First-principles data

## LiBO2 (P21/c)
DFT (r2SCAN) results
r2SCAN gap without the coupling: 6.26 eV
measured: optical gap = 7.56 eV (vacuum-UV transmission cutoff)

## LuNa3F7 (Cm)
hybrid DFT (HSE06) results
calculated gap of one spin: 8.87 eV